formula  space group  case  observed  method  remark  result
PbZnSSe  P3m1  -  -  AM05  doubtful  hole mass (harmonic mean over directions) 0.722 m_e
Zr4O7Te  Pmm2, orthorhombic  +1.2% uniaxial strain along [010]  -  r2SCAN+rVV10  doubtful: the gap is so narrow that the bands may be crossed or inverted  theoretical smallest direct gap 0.262 eV
TaN  P63mc  -  -  PET-OMAD-S (machine-learned potential)  without LO-TO splitting  top optical phonon 625 cm⁻¹
Ru2PtNi  P4/mmm  -  -  PBE  -  volume 13.7 Å³ per atom
Mo6AlPt  Pm-3, cubic  -  -  r²SCAN  -  density of states within about 0.2 eV of the Fermi level 0.554 states/eV per atom
cadmium monosulfide (CdS)  P6_3mc, hexagonal  +0.75% uniaxial strain along [0001]  -  PBEsol  -  mean transverse strain -0.237 %
LaCN  C2/m, monoclinic  -  -  r²SCAN  -  energy of formation -0.66 eV per atom
MnCoPdNi  Pmm2, orthorhombic  -1% biaxial strain in the (001) plane  -  MACE-MPA-0 (machine-learned potential)  -  energy relative to the unstrained cell 2.641 meV/atom; mean in-plane stress, positive in tension -3.283 GPa
NaNbO3  R3c  -  NaNbO3 (perovskite, Pbcm): band gap = 3.3 eV  HSE06@PBE  -  theoretical band gap 4.62 eV
CaZrMn2Co2  Imm2, orthorhombic  -1% biaxial strain in the (001) plane  -  LDA  -  net moment 0.58 μB per atom
alpha-plumbous fluoride  -  +2.4% biaxial strain in the (001) plane  unstrained PbF2 (cubic, Fm-3m): static permittivity = 29.3 (temperature doubtful, printed as about 20 K)  PBEsol  -  static permittivity 47.8
Hg3S2Te  P3m1, trigonal  on the lattice of Cd3S2Te  -  PET-OMAD-S (machine-learned potential)  -  lowest optical phonon at the zone centre (negative if imaginary) 10.20 cm⁻¹
gamma-lithium beryllium silicate  -  -0.5% biaxial strain in the (001) plane  -  PBE0@PBE  -  theoretical band gap 8.40 eV
CdHgSSe  P3m1  -1% biaxial strain in the (0001) plane  -  B3LYP  -  theoretical band gap 1.01 eV
ZrSnSe4  -  2D sheet  -  r²SCAN  -  work function 6.04 eV
Al5InN6  C2/m, monoclinic  -  -  PBEsol  -  energy of formation -1.04 eV per atom
RuAs4  P2_1/c, monoclinic  +2% biaxial strain in the (100) plane  -  PBE  -  volume 19.7 Å³ per atom
InGaNSb  Pmm2, orthorhombic  -  -  PET-OMat-S (machine-learned potential)  -  bulk modulus 60 GPa
SnPb2SeTe2  P-3m1, trigonal  -1.2% uniaxial strain along [11-20]  -  PBE0  -  theoretical smallest direct gap 1.041 eV
low cristobalite (silicon(IV) oxide)  -  +1.2% biaxial strain in the (001) plane  unstrained SiO2 (P42/mnm): optical gap = 8.75 eV (single crystal, 290 K, optical absorption threshold)  HSE06@PBE  -  theoretical smallest direct gap 7.265 eV
Hf2Ti3NbN6  C2/m, monoclinic  -2% biaxial strain in the (001) plane  -  r²SCAN  -  density of states within about 0.4 eV of the Fermi level 0.384 states/eV per atom; energy relative to the unstrained cell 17.81 meV/atom; mean in-plane stress, positive in tension -13.83 GPa
Ba3Ti3O8  C2/m, monoclinic  +2% uniaxial strain along [100]  -  PBE  -  theoretical band gap 0.00 eV
Pt2In3Ga  P-4m2  -2% uniaxial strain along [100]  -  PBE  -  theoretical band gap 0.00 eV
InGaSe2  R3m, rhombohedral  +4.5% uniaxial strain along [1-100], other dimensions held  -  r2SCAN+D3(BJ)  -  mean distance to the nearest neighbour 2.569 Å; shortest distance from In to its first shell of neighbours 2.622 Å; longest distance from In to its first shell of neighbours 2.641 Å
zinc germanium dinitride (ZnGeN2)  P-6m2, hexagonal  -  -  LDA  doubtful: the k-mesh, or the interpolation on it, may be too coarse  density of states within about 0.2 eV of the Fermi level 0.333 states/eV per atom
GeSi4  R3m, rhombohedral  +2% biaxial strain in the (10-10) plane  -  RPBE  -  hole mass (harmonic mean over directions) 0.185 m_e
gold sesquioxide (Au2O3)  Fdd2, orthorhombic  -  -  PBEsol  -  longest distance from O to its first shell of neighbours 2.063 Å
LiNbSe3  C2/m, monoclinic  -  -  SevenNet-l3i5 (machine-learned potential)  doubtful: it relaxed to a cell whose proportions differ from the given one's by over 8%  bulk modulus 22 GPa
MnZnSe2  C2/m, monoclinic  -  -  LDA  doubtful: it includes the strain energy of another functional's geometry  energy of formation -0.36 eV per atom
FeCoPdCu  Pmmm  -3% biaxial strain in the (001) plane  -  PBE  -  density of states within about 0.2 eV of the Fermi level 0.776 states/eV per atom; mean Fermi velocity 2.890 10⁵ m/s; spin polarisation near the Fermi level -58.30 %; largest spin moment on one atom 2.894 μB
Al2PAs  R3m, rhombohedral  -  -  GW (G0W0@PBE)  -  theoretical band gap 2.05 eV
SnSi4C5  I-4, tetragonal  -  -  AM05  -  theoretical band gap 1.53 eV